DFT results

Within PET-OMAD-S (machine-learned potential), ZnZrH6 in R-3m is found to have a cell volume per atom of 6.6 A^3/atom.
Within PBEsol, TiSiO4 in C2 is found to have a cell volume per atom of 20.5 A^3/atom.
Within optB88-vdW, Zn4SbAs in P4mm is found to have a cell volume per atom of 18.9 A^3/atom.
Within PBE, PtGe in R-3m is found to have a cell volume per atom of 22.4 A^3/atom. As measured, PtGe (Pnma) has a volume of 16.08 Å³/atom (diffraction).
Within LDA, wurtzite GaAs in P63mc is found to have a cell volume per atom of 22.3 A^3/atom. In experiments on GaAs (F-43m), the volume is 22.59 Å³/atom (diffraction).
Within PET-OMat-S (machine-learned potential), Pb4SeS3 in Pm-3m ((001) plane strained biaxially by +2.4%) is found to have a cell volume per atom of 29.0 A^3/atom.
Zr3Hf2O10 in I4/mmm (at 1.5 gigapascals) was studied in PBE, where its cell volume per atom equals 11.0 A^3/atom.
Within r²SCAN+rVV10, rhombohedral Sb2Se3 in R-3m is found to have a cell volume per atom of 27.2 A^3/atom. As measured, Sb2Se3 (Pnma) has a volume of 26.92 Å³/atom (diffraction).
HfNb2N3 in Immm was studied in PBEsol, where its cell volume per atom equals 10.8 A^3/atom.
Within Stillinger-Weber (force field), Zn5S3Se2 in R3m is found to have a cell volume per atom of 21.1 A^3/atom.
Within PBEsol, Co7NiSi8 in R3 ((0001) plane strained biaxially by +0.75%) is found to have a cell volume per atom of 10.7 A^3/atom.
Within MACE-MPA-0 (machine-learned potential), tetragonal LaOF (uniaxially strained by -2.4% along [110]) is found to have a cell volume per atom of 16.2 A^3/atom. As measured, unstrained LaOF (P4/nmm) has a volume of 16.32 Å³/atom (diffraction).
Sr2TiRuO6 in I4/m (uniaxially strained by +1.5% along [001]) was studied in SevenNet-0 (machine-learned potential), where its cell volume per atom equals 12.4 A^3/atom.
t-PtBi2 ((0001) plane strained biaxially by +2.4%) was studied in PET-MAD-S 1.6 (machine-learned potential), where its cell volume per atom equals 27.0 A^3/atom. Experimentally, unstrained PtBi2 (Pa-3) has a volume of 25.09 Å³/atom (diffraction).
CdHgAsI in R3m was studied in PBE, where its cell volume per atom equals 37.6 A^3/atom.
ThAu2 in P6/mmm was studied in PBEsol, where its cell volume per atom equals 21.9 A^3/atom. Experimentally, it has a volume of 22.25 Å³/atom (diffraction).
Al3B3N5P in Amm2 was studied in r²SCAN, where its cell volume per atom equals 11.0 A^3/atom.
Within PBEsol, rock-salt LiCl in Fm-3m ((001) plane strained biaxially by +2%) is found to have a cell volume per atom of 16.7 A^3/atom. In the lab, unstrained LiCl (Fm-3m) shows a volume of 17.00 Å³/atom (diffraction).
BaCaSn2O6 in P4/mmm was studied in PBEsol, where its cell volume per atom equals 13.6 A^3/atom.
Within MACE-MPA-0 (machine-learned potential), YTaO4 in Cmc21 (at 10 GPa) is found to have a cell volume per atom of 12.4 A^3/atom. Experimentally, YTaO4 (P2/c) at ambient pressure has a volume of 12.25 Å³/atom (diffraction).
Pb3CdS4 in Pmmm ((001) plane strained biaxially by +1%) was studied in PBE, where its cell volume per atom equals 25.8 A^3/atom.
Within PBE, CoTiO3 in R-3 (+3% biaxial strain in the (10-10) plane) is found to have a cell volume per atom of 10.7 A^3/atom. Measurements on unstrained CoTiO3 (R-3) find a volume of 10.31 Å³/atom (diffraction).
ScGa2Al2N5 in R3m was studied in PBE, where its cell volume per atom equals 11.9 A^3/atom.
Within PBEsol, Mg2InAl3O8 in Cm ((100) plane strained biaxially by -1.6%) is found to have a cell volume per atom of 10.3 A^3/atom.